First-principles data

Calculations on AsF3 (P63) with r²SCAN+D4 yield a net spin moment of 0.00 Bohr magnetons per atom.

Calculations on C$_2$Nb$_2$V (P3m1) with r²SCAN yield a net spin moment of 0.00 Bohr magnetons per atom.

Calculations on Be$_7$Co$_2$Si$_2$ (R3m) with GGA-PBE yield a computed E$_g$^dir of 0.47 eV.

With r²SCAN, we obtain for a (1 1 0)-oriented Pd$_2$Y surface (Imma) a surface energy σ of 1.29 J/m2.

With r²SCAN+U, we obtain for Fe$_2$Li$_2$MoO$_5$ (P$\bar{1}$) a ΔH$_f$ of -1.85 eV atom⁻¹.

Calculations on B$_2$LaN$_3$ (P$\bar{6}$2m) with r²SCAN yield a density of 4.88 g/cc, a formation energy with respect to competing phases of 16 meV/atom and a cohesive energy per atom of 6.60 eV atom⁻¹.

Calculations on BiCaCs (P4/nmm) with r²SCAN yield an ε$_{elec}$ from r2SCAN of 6.10.

Experiment gives CuO4W (P-1) a volume of 11.10 Å³/atom (diffraction). Calculations on triclinic CuO$_4$W (P$\bar{1}$) with r²SCAN yield a mean atomic volume of 11.1 Å³/atom.

Calculations on EuVO4 (I41/amd) with r²SCAN+rVV10 (remark: the magnetic order is undecided) yield a net spin moment of 1.00 Bohr magnetons per atom.

With r²SCAN, we obtain for AlVO4 (P6422) (no spin) a density of 2.31 g/cc and a cohesive energy per atom of 6.08 eV atom⁻¹.

Calculations on Bi2B2O3Te3 (P321) with r²SCAN+rVV10 yield a ΔH$_f$ of -1.38 eV atom⁻¹.

With r²SCAN, we obtain for H$_7$IrNa$_2$ (Cmcm) a partial charge on hydrogen from Bader analysis of -0.27 e.